Al4O11V2 [P321]
functional: r²SCAN+rVV10
computed direct gap Eg^dir: 3.27 eV

SrBeSi [P63/mmc]
functional: PBE
formation energy from the elements: -0.27 eV/atom

Br4CuLa [I41/amd], no spin
functional: r²SCAN+rVV10
calculated density: 4.59 g/cm^3
cohesive energy Ec: 3.94 eV/atom

BaTaNbO6 [P312]
functional: r²SCAN
calculated density: 5.98 g/cm^3
E_compound − E_competing phases: 17 meV atom⁻¹
cohesive energy Ec: 6.90 eV/atom

Mg4Mn2GeO8 [I4/mmm]
functional: r²SCAN
total magnetic moment per atom: 0.00 μB/atom

Ba8Co8O23 [P63/mmc]
functional: r²SCAN+U
calculated density: 6.09 g/cm^3
E_compound − E_competing phases: 0 meV atom⁻¹

PS3Tl3 [R3m]
functional: r²SCAN+rVV10
total magnetic moment per atom: 0.00 μB/atom

Nb2Ti [I4/mmm]
functional: PBE
total magnetic moment per atom: 0.00 μB/atom

VO2 [Pbca]
functional: HSE06
total magnetic moment per atom: 0.33 μB/atom

AgAuI6Rb2 [C2/m]
functional: r²SCAN+rVV10
formation energy from the elements: -0.77 eV/atom

Rb3CrMn2As3 [Cmme]
functional: r²SCAN+rVV10
formation energy from the elements: -0.56 eV/atom

Cs3K2O11Os2 [P1]
functional: r²SCAN
calculated density: 4.65 g/cm^3
cohesive energy Ec: 4.30 eV/atom

HfHgO3 [R-3c]
functional: HSE06
computed direct gap Eg^dir: 2.81 eV

CrF6K2Sc [Fm-3m]
functional: r²SCAN+U
volume per atom: 15.9 Å³ per atom

Ag6Te [P4/mmm]
functional: r²SCAN+rVV10
G-modulus: 19 GPa
Young's modulus: 54 GPa

AsNdS [C2/m]
functional: PBE
volume per atom: 22.9 Å³ per atom

Ga2Ge3Ru3 [P-4n2]
functional: r²SCAN
total magnetic moment per atom: 0.00 μB/atom

Br2Cd [P-3m1]
functional: HSEsol
total magnetic moment per atom: 0.00 μB/atom

H4Li2Mn [Fd-3m]
functional: r²SCAN
formation energy from the elements: -0.26 eV/atom

O3W [P31c]
functional: HSE06
computed direct gap Eg^dir: 3.77 eV
expt.: O3W (P21/c): smallest direct gap 3.5 eV (direct optical gap, photoelectrochemical)

Cu3Fe4LaO12 [Im-3], double counting: fixed, kelvin: 600
functional: PBEsol+DMFT at 600 K with a fixed double counting, paramagnetic
DMFT long-time local moment along one axis in the paramagnetic state, maximum over sites: 3.4 μB
largest instantaneous local magnetic moment along one axis from DMFT: 3.63 μB

LiO4RbW [Cc]
functional: DD-r²SCANH with spin-orbit coupling
computed bandgap: 8.59 eV

Y3BeB5 [P-62m]
functional: PBE
calculated density: 4.77 g/cm^3
E_compound − E_competing phases: 53 meV atom⁻¹
cohesive energy Ec: 5.73 eV/atom
DOS(EF): 0.46 per eV per atom

MnP [Fm-3m]
functional: r²SCAN
formation energy from the elements: -0.46 eV/atom
expt.: MnP (Pnma): formation enthalpy -96.3 kJ/mol (powder)

Cu3Au-type InLa3, (110) surface
functional: r²SCAN
specific surface energy: 0.96 J m-2

YH2BO4 [Fdd2]
functional: r²SCAN+rVV10
total magnetic moment per atom: 0.00 μB/atom

O3PbSi [P21/c]
functional: PBE
total magnetic moment per atom: 0.00 μB/atom

Br6Se3W [P-1]
functional: r²SCAN+rVV10
calculated density: 5.01 g/cm^3
E_compound − E_competing phases: 20 meV atom⁻¹
cohesive energy Ec: 2.90 eV/atom

Gd5Rh3 [P63/mcm]
functional: r²SCAN
total magnetic moment per atom: 4.62 μB/atom

Ba2O8Si2Zr [P4bm]
functional: G₀W₀@r²SCAN
computed minimum direct gap minus fundamental gap from G0W0, excluding exciton binding: 0.03 eV

B2Co2MgNi [P6222]
functional: r²SCAN
formation energy from the elements: -0.27 eV/atom

Bi2GeTe4 [R-3m]
functional: HSE06
computed direct gap Eg^dir: 0.87 eV
expt.: band gap 0.18 eV